First-principles data

r2SCAN meta-GGA gives ReFeB2 [#38] a density of electronic states g(E) within roughly 0.2 eV on either side of the Fermi level of 0.443 states/eV per atom, a ⟨vF⟩ of 4.132 10⁵ m/s, a DOS spin polarization near EF of -17.41 % and a maximum local spin moment of 2.163 Bohr magnetons.
DFT-LDA gives Ba2AgAuAs2 [P-6m2] a density of electronic states g(E) within roughly 0.2 eV on either side of the Fermi level of 0.081 states/eV per atom.
DFT (PBEsol) gives Zr2C (dizirconium carbide) [#166] a K0 of 126 GPa.
MS0 gives Rb2SnCd2Te4 [#12] (remark: doubtful) a harmonic average of the effective mass of holes over crystal directions of 0.735 m0.
DFT-LDA predicts that Ba5Ga [#123] has a density of electronic states g(E) within roughly 0.4 eV on either side of the Fermi level of 1.430 states/eV per atom.
DFT (PBEsol) gives Na2La4Ta2S11O [#1] (at a pressure of 1.5 GPa) a lowest optical phonon frequency at Γ (imaginary shown as negative) of 42.65 cm-1, a mean electronic dielectric constant ε∞ of 8.561 and a mean long-wavelength refractive index of 2.926.
In experiments on unstrained SiS2 (I-42d), the volume is 21.34 Å³/atom (diffraction). r2SCAN meta-GGA predicts that SiS2 (silicon disulfide) [#33] ((001) in-plane biaxial strain of -0.75%) has a volume per atom of 21.9 Å^3/atom.
HSE06 hybrid DFT gives ScZrZn6 [#187] a density of electronic states g(E) within roughly 0.2 eV on either side of the Fermi level of 0.305 states/eV per atom.
r2SCAN meta-GGA gives Mg2ScPd3 [#123] (uniaxial ε_[110] = +3%, ε⊥ = 0) a density of electronic states g(E) within roughly 0.2 eV on either side of the Fermi level of 0.453 states/eV per atom, an energy difference ΔE with respect to the unstrained lattice of 7.906 meV/atom and an applied uniaxial stress (σ > 0 for tension) of 4.914 GPa.
DFT (PBEsol) predicts that W3VN4 [P3m1] has a net magnetic moment μ of 0.02 μB/atom.
SevenNet-0 (machine-learned potential) predicts that MnSe (manganese selenide) [#119] (remark: doubtful) has a maximum phonon frequency at Γ (simulation cell) of 211.9 cm-1.
DFT (PBEsol) gives GaGe5 [#164] (remark: without LO-TO splitting) a highest phonon wavenumber at q = 0 (without LO–TO splitting) of 144 cm-1.